DFT results

Q: What does SevenNet-0+D3(BJ) (machine-learned potential) give for HfSn2SiO8 (Immm)?
A: The atomic volume is 11.3 Å³ per atom.

Task: estimate the LDA result for Au2AlGaS4 (I222).
Answer: atomic volume 20.1 Å³ per atom

Task: estimate the r2SCAN result for Bi₂FeAlO₆ (P4/mmm, #123).
Answer: atomic volume 11.2 Å³ per atom

Task: estimate the HISS result for Hf5In3 (Cmmm).
Answer: atomic volume 21.8 Å³ per atom

Task: estimate the r2SCAN result for D022 VPt₃ (I4/mmm, #139).
Answer: atomic volume 14.7 Å³ per atom
When it is measured, the volume is 14.58 Å³/atom (diffraction).

Task: estimate the SevenNet-l3i5 (machine-learned potential) result for FePt₆Cd (P4/mmm, #123).
Answer: atomic volume 15.6 Å³ per atom

Q: What does r²SCAN+D3(BJ) give for C₂₀H₁₄S₂ (P2₁/c, #14) (at 4 GPa)?
A: The atomic volume is 8.2 Å³ per atom.
In experiments on C20H14S2 (P21/c) at ambient pressure, the volume is 10.11 Å³/atom (93 K, diffraction).

Q: What does r2SCAN give for Ca3TaO6 (C2/m) (+1.5% biaxial strain in the (100) plane)?
A: The atomic volume is 13.9 Å³ per atom.

Task: estimate the PBEsol result for Pd₃Co₃Ni (I4mm, #107).
Answer: atomic volume 12.3 Å³ per atom

Task: estimate the HSE06 result for Pb4SnSe5 (R-3m).
Answer: atomic volume 28.9 Å³ per atom

Task: estimate the PET-MAD-S 1.6 (machine-learned potential) result for NbV₄Rh (F4̄3m, #216).
Answer: atomic volume 14.1 Å³ per atom

Task: estimate the PET-OMAD-S (machine-learned potential) result for Ti₂NbCo₈Al (Fmmm, #69) (+1% biaxial strain in the (001) plane).
Answer: atomic volume 11.6 Å³ per atom

Q: What does MACE-MPA-0 (machine-learned potential) give for carborundum (P3m1, #156)?
A: The atomic volume is 10.6 Å³ per atom.
In experiments on SiC (R3m), the volume is 10.33 Å³/atom (diffraction).

Task: estimate the PBEsol result for V8CrMn (C2/m).
Answer: atomic volume 12.4 Å³ per atom

Q: What does SCAN give for Ta₂MoO₈ (Cmm2, #35)?
A: The atomic volume is 13.8 Å³ per atom.

Q: What does r2SCAN give for Ni3AuInBi (P-6m2)?
A: The atomic volume is 16.5 Å³ per atom.

Q: What does SCAN give for α-PbO2-type SnO2 (Pbcn)?
A: The atomic volume is 11.9 Å³ per atom.
In the lab, SnO2 (P42/mnm) shows a volume of 11.97 Å³/atom (diffraction).

Q: What does r2SCAN give for Ta₃Pb (I4̄2m, #121) (-4.5% biaxial strain in the (110) plane)?
A: The atomic volume is 19.4 Å³ per atom.

Task: estimate the AM05 result for Sr₂ZrNi₃Sb₄ (P4̄m2, #115).
Answer: atomic volume 21.9 Å³ per atom

Task: estimate the r2SCAN result for Ga7PAs4Sb2 (R3m).
Answer: atomic volume 24.1 Å³ per atom

Q: What does PBEsol give for LiLa₂AgO₂Se₂ (P4̄m2, #115)?
A: The atomic volume is 18.8 Å³ per atom.

Task: estimate the rev-vdW-DF2 result for Sc₄S₂TeSeCl₄ (Cm, #8).
Answer: atomic volume 24.7 Å³ per atom

Q: What does HSE06+D3(BJ) give for NbTe2 (P-6m2)?
A: The atomic volume is 24.0 Å³ per atom.
In the lab, NbTe2 (C2/m) shows a volume of 26.20 Å³/atom (diffraction).

Task: estimate the HSE06 result for BaPdZn₃ (Pm3̄m, #221).
Answer: atomic volume 23.9 Å³ per atom